## magnesium silicide (space group Fm-3m), ε = +1.6% along [111], all other strain components zero
PBE results
strain energy per atom: 1.888 meV atom⁻¹
stress along the uniaxial loading direction (positive for tension): 1.711 GPa

## CaZn3O4 (space group P-43m)
rigid-ion Morse (force field) results
mean atomic volume: 13 Å³/atom

## beta-cristobalite silica (space group I-42d), pressure: 4 GPa
PET-OMat-S (machine-learned potential) results
mean atomic volume: 14 Å³/atom
observed: SiO2 (P3121) at ambient pressure: volume 12.58 Å³/atom (diffraction)

## cubic indium phosphide (space group F-43m), -0.75% equibiaxial strain in (111)
PET-OMAD-S (machine-learned potential) results
mean atomic volume: 25 Å³/atom
observed: unstrained InP (F-43m): volume 25.27 Å³/atom (diffraction)